Calculated properties

| formula | symmetry | system | experiment | functional | remark | result |
|---|---|---|---|---|---|---|
| C16H10ClN3O2Zn | P2_1/m, No. 11 | - | - | r2SCAN+rVV10 | - | phonon contribution to the Helmholtz free energy (T = 50 K) 193 meV/atom; phonon contribution to the Helmholtz free energy (T = 100 K) 192 meV/atom; phonon contribution to the Helmholtz free energy (T = 200 K) 186 meV/atom; phonon contribution to the Helmholtz free energy (T = 298 K) 177 meV/atom; phonon contribution to the Helmholtz free energy (T = 600 K) 129 meV/atom; phonon contribution to the Helmholtz free energy (T = 1000 K) 27 meV/atom |
| Ba5Nb3O3F20 | P6_3/m, No. 176 | - | - | DFT-r2SCAN | without LO-TO splitting | maximum zone-center phonon frequency (no LO-TO splitting) 912 cm-1 |
| FeGaIrO6 | P-31c, No. 163 | absolute temperature 600 K | - | r2SCAN+U | - | median heat-carrier MFP 14 nm; median group velocity of heat-carrying phonons 3.1 km s⁻¹; median relaxation time of heat-carrying phonons 3.9 ps |
| BaTi4(PO4)6 | R-3 | - | - | DFT-r2SCAN | - | rms vibrational amplitude of barium in the c direction at 298 K 0.062 Å; rms vibrational amplitude of barium in a direction perpendicular to c at 298 K 0.161 Å; rms vibrational amplitude of titanium in the c direction at 298 K 0.062 Å; rms vibrational amplitude of titanium in a direction perpendicular to c at 298 K 0.069 Å; rms vibrational amplitude of phosphorus in the c direction at 298 K 0.067 Å; rms vibrational amplitude of phosphorus in a direction perpendicular to c at 298 K 0.068 Å |
| BiInO3 | Pna21 | holes | - | r2SCAN+SOC | - | Seebeck coefficient S at T = 300 K and doping concentration 1e+18 cm⁻³ 765 uV/K; Seebeck coefficient S at T = 300 K and doping concentration 1e+19 cm⁻³ 567 uV/K; Seebeck coefficient S at T = 300 K and doping concentration 1e+20 cm⁻³ 370 uV/K; Seebeck coefficient S at T = 300 K and doping concentration 1e+21 cm⁻³ 179 uV/K |
| InSbSe2 | R-3m, No. 166 | - | - | r2SCAN+rVV10 | - | 1D u_rms(In) at 298 K 0.130 Å; 1D u_rms(Sb) at 298 K 0.135 Å; 1D u_rms(Se) at 298 K 0.109 Å |
| CaLaPTe | R3m, No. 160 | - | - | r2SCAN+rVV10 | without LO-TO splitting | maximum zone-center phonon frequency (no LO-TO splitting) 239 cm-1 |
| Ca3WO6 | R-3 | electrons | - | HSE06+SOC | - | (PF/τ)_max (300 K) 11 ×10¹⁰ W/(m K² s); (PF/τ)_max (600 K) 11 ×10¹⁰ W/(m K² s); (PF/τ)_max (900 K) 10 ×10¹⁰ W/(m K² s) |
| BaRh2Si9 | C2/c | electrons | - | HSE06+SOC | - | Seebeck coefficient S at T = 600 K and doping concentration 1e+18 cm⁻³ 68 uV/K; Seebeck coefficient S at T = 600 K and doping concentration 1e+19 cm⁻³ -246 uV/K; Seebeck coefficient S at T = 600 K and doping concentration 1e+20 cm⁻³ -191 uV/K; Seebeck coefficient S at T = 600 K and doping concentration 1e+21 cm⁻³ -41 uV/K |
| Sr3BN3 | P4/mmm | - | - | DFT-r2SCAN | - | mean onsite force constant of the strontium atoms 108 N/m; mean onsite force constant of the boron atoms 546 N/m; mean onsite force constant of the nitrogen atoms 243 N/m |
| Zn2MnF6 | R3, No. 146 | - | - | r2SCAN+U and HSE06 | - | electronic contribution to the dielectric constant 2.20; ionic part of the relative permittivity 4.09; index of refraction 1.48; refractive index anisotropy (Δn) 0.011; electronic zero-frequency reflectivity R(0) 0.038; electronic contribution to the polarizability 7.94 Å³ per formula unit |
| BaBe(PO4)F | Cc | - | BaBe(PO4)F (P1): volume 12.49 Å³/atom (diffraction) | DFT-r2SCAN | - | cell volume per atom 12 Å^3/atom |
| Ba2Zn3As2O2 | I4/mmm | - | - | DFT-r2SCAN | without LO-TO splitting | maximum zone-center phonon frequency (no LO-TO splitting) 405 cm-1 |
| Sr4V3O10 | Immm, No. 71 | - | - | r2SCAN+U | has imaginary modes; may be too low, without LO-TO splitting | maximum phonon frequency 659 cm-1 |
| Ca6HfS8 | Fm-3m, No. 225 | electron carriers | - | r2SCAN+SOC | - | Seebeck coefficient S at T = 900 K and doping concentration 1e+18 cm⁻³ -684 uV/K; Seebeck coefficient S at T = 900 K and doping concentration 1e+19 cm⁻³ -486 uV/K; Seebeck coefficient S at T = 900 K and doping concentration 1e+20 cm⁻³ -292 uV/K; Seebeck coefficient S at T = 900 K and doping concentration 1e+21 cm⁻³ -120 uV/K |
| RbNaTiO3 | C2/c, No. 15 | electron carriers | - | r2SCAN+SOC | - | Seebeck coefficient S at T = 900 K and doping concentration 1e+18 cm⁻³ -755 uV/K; Seebeck coefficient S at T = 900 K and doping concentration 1e+19 cm⁻³ -556 uV/K; Seebeck coefficient S at T = 900 K and doping concentration 1e+20 cm⁻³ -359 uV/K; Seebeck coefficient S at T = 900 K and doping concentration 1e+21 cm⁻³ -165 uV/K |